Simulation summary

tetragonal K2TaNbO6 (#99), (001) in-plane biaxial strain of +1.6%; PET-MAD-S 1.6+D3(BJ) (machine-learned potential); volume 13.0 Å³ per atom
tetragonal RuCoPtIr (#99); SevenNet-0 (machine-learned potential) (remark: without LO-TO splitting); top optical phonon 294 cm⁻¹
hexagonal ordered AlSe0.5S0.5 (#187), (0001) biaxial strain, ε∥ = -3.6%, ε⊥ = 0; PBE+D3(BJ); energy relative to the unstrained cell 26.26 meV/atom; mean in-plane stress, positive in tension -5.440 GPa
wurtzite magnesium sulphide; GGA-PBE; volume 23.1 Å³ per atom [experimental value: MgS (Fm-3m): volume 17.61 Å³/atom (diffraction)]